DFT results

We ran PBE+U on Sn4VBa5O15 in No. 65 and found that its atomic volume is 14.2 Å³ per atom.
When PbTe in No. 225 (pressure: 4 GPa) is calculated with DFT (r2SCAN), the atomic volume is 32.0 Å³ per atom. As measured, PbTe (Fm-3m) at ambient pressure has a volume of 33.36 Å³/atom (120 K, diffraction).
We ran DFT (PBE) on In2Al3As5 in C2 (+2% biaxial strain in the (001) plane) and found that its atomic volume is 26.3 Å³ per atom.
When AgAl in No. 12 is calculated with EAM (force field), the atomic volume is 16.7 Å³ per atom. Experiment gives AgAl (R-3m) a volume of 17.18 Å³/atom (diffraction).
We ran DFT (PBE) on PbInPtLi in No. 216 and found that its atomic volume is 20.3 Å³ per atom.
We ran DFT (PBE) on Sr2AlTaO6 in P4/mmm and found that its atomic volume is 12.3 Å³ per atom.
We ran rigid-ion Morse (force field) on rutile-type ZrO2 in No. 136 and found that its atomic volume is 12.8 Å³ per atom. Experimentally, ZrO2 (P21/c) has a volume of 11.74 Å³/atom (diffraction).
When Ti2PbSrO6 in No. 123 is calculated with MACE-MPA-0 (machine-learned potential), the atomic volume is 12.4 Å³ per atom.